{"formula": "rhombohedral B2CdHfO6", "sg": "R-3, no. 148", "case": "+0.8% (0001) biaxial strain", "xc": "MACE-MPA-0 (machine-learned potential)", "volume per atom [A^3/atom]": 11.3}
{"formula": "WSe3", "sg": "P6/mmm", "xc": "r2SCAN", "volume per atom [A^3/atom]": 32.2}
{"formula": "orthorhombic S6SeZn7", "sg": "Imm2, no. 44", "case": "-1% (001) biaxial strain", "xc": "PBEsol", "volume per atom [A^3/atom]": 19.5}
{"formula": "AlB2-type B2Ta", "case": "-0.75% (0001) biaxial strain", "xc": "LDA", "volume per atom [A^3/atom]": 8.8, "experiment": "unstrained B2Ta (P6/mmm): volume = 8.81 Å³/atom (diffraction)"}
{"formula": "tetragonal intermetallic PdCoGaAl", "sg": "P4mm, no. 99", "case": "at a pressure of 2 GPa", "xc": "PET-OMat-S (machine-learned potential)", "volume per atom [A^3/atom]": 13.2}
{"formula": "trigonal ordered Mg0.25Zn0.75S0.5Se0.5", "sg": "P3m1, no. 156", "case": "ε_[1-100] = +3%, uniaxial", "xc": "rSCAN", "volume per atom [A^3/atom]": 22.1}
{"formula": "wurtzite InAs", "sg": "P63mc", "xc": "PBEsol", "volume per atom [A^3/atom]": 28.1, "experiment": "InAs (F-43m): volume = 27.79 Å³/atom (diffraction)"}
{"formula": "hexagonal ordered W0.75Mo0.25S2", "sg": "P-6m2, no. 187", "case": "+4.5% (0001) biaxial strain", "xc": "GFN1-xTB (tight binding)", "volume per atom [A^3/atom]": 18.4}
{"formula": "tetragonal intermetallic TiCu", "sg": "P4/nmm, no. 129", "case": "-4.5% (001) biaxial strain", "xc": "PBE", "volume per atom [A^3/atom]": 14.1, "experiment": "unstrained TiCu (P4/nmm): volume = 14.22 Å³/atom (diffraction)"}
{"formula": "GeSi2O6", "sg": "C222", "case": "+2.4% biaxial strain in the (100) plane", "xc": "PET-OMat-S+D3(BJ) (machine-learned potential)", "volume per atom [A^3/atom]": 15.0}
{"formula": "hexagonal intermetallic Cu3Pb", "sg": "P-6m2, no. 187", "xc": "PBEsol", "volume per atom [A^3/atom]": 17.1}
{"formula": "PbFCl-type BaBrF", "xc": "vdW-DF-cx", "volume per atom [A^3/atom]": 24.4, "experiment": "volume = 25.20 Å³/atom (diffraction)"}
{"formula": "In2S3", "sg": "R-3c", "case": "-1% biaxial strain in the (10-10) plane", "xc": "rev-vdW-DF2", "volume per atom [A^3/atom]": 22.6, "experiment": "unstrained In2S3 (R-3c): volume = 21.83 Å³/atom (diffraction)"}
{"formula": "8H-CSi", "xc": "r2SCAN", "volume per atom [A^3/atom]": 10.3, "experiment": "volume = 10.34 Å³/atom (8-layer polytype, diffraction)"}
{"formula": "tetragonal ordered SnZr0.5Ti0.5O3", "sg": "I4mm, no. 107", "xc": "SevenNet-0 (machine-learned potential)", "volume per atom [A^3/atom]": 14.4}
{"formula": "orthorhombic intermetallic Co9Ag", "sg": "Amm2, no. 38", "xc": "PET-OMat-S (machine-learned potential)", "volume per atom [A^3/atom]": 11.5}